{"formula": "MnGa4", "sg": "Im-3m", "case": "+2.4% biaxial strain in the (001) plane", "xc": "r2SCAN", "remark": "doubtful", "strain energy E_s [meV atom⁻¹]": 10.75}
{"formula": "Ga₃InN₄", "sg": "P3m1", "xc": "PBEsol", "average volume per atom [Å^3/atom]": 12}
{"formula": "MgCoO3", "sg": "R-3", "xc": "SevenNet-0 (machine-learned potential)", "average volume per atom [Å^3/atom]": 10}
{"formula": "SrTiO₃ (strontium titanate)", "sg": "Amm2", "case": "+3% uniaxial strain along [001]", "xc": "PBEsol", "average volume per atom [Å^3/atom]": 12, "lab value": "unstrained SrTiO3 (Pm-3m): volume 11.91 Å³/atom (diffraction)"}
{"formula": "Ge2SiN4", "sg": "Cc", "case": "-1.5% biaxial strain in the (010) plane", "xc": "PBE0@PBE", "calculated minimum direct energy gap [eV]": 4.956}
{"formula": "Cr₂KCs₂F₉", "sg": "P6₃/mmc", "xc": "PBE+U", "average volume per atom [Å^3/atom]": 19}
{"formula": "Sc2InGaS6", "sg": "Cm", "xc": "PBEsol", "shortest In–neighbor distance in the first coordination shell [Å]": 2.429, "maximum first-shell bond length around indium [Å]": 2.798}
{"formula": "SnZrS₂Se₂", "sg": "C2", "case": "-3% uniaxial strain along [010]", "xc": "PBE0@PBE", "calculated minimum direct energy gap [eV]": 2.829}
{"formula": "MgSnO₂", "sg": "P4mm", "case": "at 6 GPa", "xc": "PBE+D3(BJ)", "average volume per atom [Å^3/atom]": 15}
{"formula": "Zr4Nb2CN5", "sg": "P-3m1", "xc": "r2SCAN", "average volume per atom [Å^3/atom]": 12}
{"formula": "Ga₂NiLa", "sg": "Cmmm", "xc": "LDA", "maximum first-shell bond length around nickel [Å]": 2.474}
{"formula": "Ta₆GeSi", "sg": "Pm3̄", "case": "-2% biaxial strain in the (001) plane", "xc": "r2SCAN", "electronic density of states near the Fermi level (within about 0.2 eV) [states/eV per atom]": 0.890, "strain energy E_s [meV atom⁻¹]": 16.02, "mean in-plane stress σ_∥ (positive = tensile) [GPa]": -8.372}
{"formula": "PbGeSSe", "sg": "Pm", "case": "+2.4% biaxial strain in the (001) plane", "xc": "GLLB-SC", "calculated VBM–CBM gap [eV]": 1.5}
{"formula": "In₂CuLiS₄", "sg": "I4̄", "case": "on the lattice of LiCuIn2Se4", "xc": "PBE", "mean distance to the closest neighbouring atom [Å]": 2.513, "⟨d⟩ from the S site to its 4 NNs [Å]": 2.572}
{"formula": "Zn₂HgCdTe₄", "sg": "Cm", "case": "+2% uniaxial strain along [010]", "xc": "Stillinger-Weber (force field)", "average volume per atom [Å^3/atom]": 31}
{"formula": "2H-silicon carbide", "sg": "P6₃mc", "case": "+0.75% biaxial strain in the (0001) plane", "xc": "PBE", "strain energy E_s [meV atom⁻¹]": 2.074, "mean in-plane stress σ_∥ (positive = tensile) [GPa]": 4.260}
{"formula": "NbTaC₂", "sg": "R3̄m", "xc": "PBE", "cell parameter a [Å]": 3.168, "c [Å]": 15.53, "density ρ [g/cc]": 10.99, "mean distance to the closest neighbouring atom [Å]": 2.236}
{"formula": "HfZr2S6", "sg": "P-3m1", "xc": "PET-MAD-S 1.6+D3(BJ) (machine-learned potential)", "average volume per atom [Å^3/atom]": 23}
{"formula": "HfO2", "sg": "Pca21", "case": "+2% uniaxial strain along [100], other dimensions held", "xc": "PBEsol", "calculated VBM–CBM gap [eV]": 4.3, "lab value": "unstrained HfO2 (phase not stated): band gap 5.8 eV"}
{"formula": "Ba2SrTi3O9", "sg": "P4mm", "case": "+2.4% biaxial strain in the (001) plane", "xc": "PBEsol", "remark": "doubtful", "directional harmonic mean hole mass ⟨1/m_h*⟩⁻¹ [m_e]": 1.157}
{"formula": "PbSb₂O₆ (lead metaantimonate)", "sg": "R3̄m", "case": "at 3 GPa", "xc": "PBE", "remark": "doubtful", "directional harmonic mean hole mass ⟨1/m_h*⟩⁻¹ [m_e]": 6.695}
{"formula": "Cd₄TeS₃", "sg": "P4̄3m", "case": "+2.4% uniaxial strain along [111]", "xc": "r2SCAN", "directional harmonic mean hole mass ⟨1/m_h*⟩⁻¹ [m_e]": 0.297, "strain energy E_s [meV atom⁻¹]": 2.889, "σ (uniaxial, tension positive) [GPa]": 1.514}
{"formula": "rutile germanium dioxide", "sg": "P4₂/mnm", "case": "+1.6% uniaxial strain along [100]", "xc": "PBEsol", "average volume per atom [Å^3/atom]": 9, "lab value": "unstrained GeO2 (P42/mnm): volume 9.23 Å³/atom (diffraction)"}
{"formula": "InSc₂Y₃N₆", "sg": "P3m1", "xc": "HSE06", "calculated minimum direct energy gap [eV]": 2.147}